formula & symmetry & system & functional & computed Eg (direct) [eV] & experiment \\
\hline
MgZnO₂ & Ima2, orthorhombic & +2.25% [010] uniaxial strain & HSE06@PBE & 3.527 & MgZnO2 (alloy, P63mc): band gap = 4.5 eV (film) \\